crystal & space group & case & method & remark & result & experiment \\
\hline
Pd$_{2}$Ni$_{3}$ & C2/m, monoclinic & spin-paired calculation & DFT-PBE & - & total energy minus that of the run with ferromagnetic starting moments 81.86 meV per Ni atom & - \\
Janus SnSSe & P3m1 & +0.8% biaxial strain in the (0001) plane & HSE06@PBE & - & calculated lowest direct band-gap energy E$_{dir}$ 1.765 eV & - \\
Ta$_{4}$MoC$_{5}$ & R-3m, rhombohedral & - & DFT-PBEsol & - & heat of formation -0.52 eV/atom & - \\
CrTaS4 & Cmmm & - & DFT-PBEsol & - & mean atomic volume 18.4 Å³/atom & - \\
V2MoRu & Fm-3m & at 1.5 GPa & SCAN & doubtful & average Fermi velocity 3.137 10⁵ m/s & - \\
WAs & I41md & - & DFT-PBEsol & without LO-TO splitting & highest-frequency Γ mode without LO–TO splitting 280 cm⁻¹ & - \\
MnNiTi2O6 & R3, rhombohedral & +2.25% [11-20]/[0001] shear strain & rigid-ion Morse (force field) & - & total energy per atom referenced to zero strain 0.928 meV/atom; shear stress 1.225 GPa & - \\
Sr2ZrTiO6 & P4/mbm & - & DFT (r2SCAN) & doubtful: it includes the strain energy of another functional's geometry & energy relative to the ordered I4/m structure 2.892 meV/atom & - \\
AlBN$_{2}$ & Amm2, orthorhombic & under 1 GPa & rev-vdW-DF2 & - & hole eff. mass (directional harmonic avg.) 1.171 m_0 & - \\
BaCaF4 & P4/mmm & on the lattice of BaSrF4 & DFT-PBE & - & softest optical mode frequency at q = 0 (negative if unstable) 42.81 cm⁻¹; mean clamped-ion dielectric constant 2.259; directionally averaged long-wavelength refractive index 1.503; signed birefringence (n$_{ε}$ − n$_{ω}$) 0.002 & - \\
Ga$_{5}$P$_{4}$As & I-4m2, tetragonal & - & SevenNet-0 (machine-learned potential) & - & Voigt–Reuss–Hill shear modulus 28.66 GPa; Young's modulus (Voigt–Reuss–Hill average) 75.68 GPa; elastic constant C$_{11}$ 109.5 GPa; elastic constant C$_{12}$ 43.43 GPa; elastic constant C$_{13}$ 55.31 GPa; elastic constant C$_{33}$ 104.3 GPa & - \\
KScHf$_{2}$O$_{6}$ & Amm2, orthorhombic & under 5 GPa & DFT-PBEsol & - & calculated lowest direct band-gap energy E$_{dir}$ 3.764 eV & - \\
LaPtAl$_{3}$ & I4mm, tetragonal & - & DFT-PBEsol & - & heat of formation -0.82 eV/atom & - \\
pyrite-type PtP$_{2}$ & Pa-3, cubic & - & HSE06@PBE & - & calculated energy gap 1.69 eV & - \\
CsRbSnF$_{6}$ & P3m1, trigonal & ε$_{biax}$ = +2% in the (10-10) plane & GLLB-SC & - & hole eff. mass (directional harmonic avg.) 2.190 m_0 & - \\
Ta$_{3}$WC$_{4}$ & P-1, triclinic & C2/m ordering, 42% unlike pairs & DFT (LDA) & - & mean atomic volume 10.5 Å³/atom & - \\
Pt$_{3}$PdSi$_{4}$ & Pm, monoclinic & ε$_{biax}$ = +2.25% in the (010) plane & DFT-PBE & - & mean atomic volume 15.7 Å³/atom & - \\
HfTaTe$_{4}$ & - & 2D slab, biaxially strained in plane by +3% & PET-OMat-S (machine-learned potential) & - & total energy per atom referenced to zero strain 15.19 meV/atom; mean in-plane 2D stress (positive = tensile) 1.798 N/m & - \\
WMoSe4 & Pmmn & - & HSEsol & - & calculated lowest direct band-gap energy E$_{dir}$ 1.595 eV & WMoSe4 (alloy, P63/mmc): smallest direct gap 1.56 eV (optical absorption at room temperature) \\
WTiV2O8 & Pm & +1.8% shear strain between [010] and [001] & RPBE & - & net spin moment 0.27 Bohr magnetons per atom & - \\
InGa$_{2}$N$_{3}$ & P3m1, trigonal & - & PBEsol+D3(BJ) & - & calculated energy gap 0.52 eV & - \\
FeNiB$_{2}$ & Pmn2$_{1}$, orthorhombic & - & DFT (LDA) & doubtful & average DOS within approximately ±0.2 eV of the Fermi level 0.267 states/eV per atom & - \\
W$_{4}$S$_{3}$Se$_{5}$ & Pm, monoclinic & [010]–[001] shear strain: +2.4% & PBE+D3(BJ) & - & calculated energy gap 0.81 eV & - \\
Nb$_{2}$MoO$_{6}$ & P4$_{2}$/mnm, tetragonal & - & DFT-PBEsol & - & mean atomic volume 11.4 Å³/atom & - \\
SrCd$_{2}$Sb$_{2}$ & P-3m1, trigonal & - & DFT-PBEsol & - & average DOS within approximately ±0.2 eV of the Fermi level 0.024 states/eV per atom & - \\
TiVGeSi$_{3}$ & C2, monoclinic & under uniaxial strain of +0.8% in the [001] direction & PET-MAD-S 1.6 (machine-learned potential) & - & total energy per atom referenced to zero strain 0.907 meV/atom; applied uniaxial stress (σ > 0 for tension) 2.623 GPa & - \\
Sr$_{2}$HfTiO$_{6}$ & P4/mmm, tetragonal & ε$_{biax}$ = +1.5% in the (110) plane & PET-OMAD-S (machine-learned potential) & - & mean atomic volume 13.0 Å³/atom & - \\
AsN & Cmc2$_{1}$, orthorhombic & - & rev-vdW-DF2 & - & mean atomic volume 14.9 Å³/atom & - \\
SiSe$_{2}$ & P3$_{1}$21, trigonal & - & HSE06@PBE & - & calculated lowest direct band-gap energy E$_{dir}$ 2.477 eV & - \\
clausthalite (PbSe) & - & - & PET-MAD-S 1.6 (machine-learned potential) & - & incompressibility 48 GPa & bulk modulus 54 GPa (cubic, from single-crystal elastic constants) \\
Bi$_{4}$SeS$_{5}$ & P2$_{1}$/m, monoclinic & - & DFT-PBEsol & - & lattice parameter a 10.99 Å; b-axis lattice constant 3.986 Å; lattice parameter c 11.30 Å; ρ 7.211 g cm⁻³; average nearest-neighbor distance 2.688 Å; cell angle beta (conventional cell) 90.45 ° & - \\
CsRbSn$_{2}$I$_{6}$ & P4/mmm, tetragonal & - & DFT (LDA) & - & heat of formation -1.19 eV/atom & - \\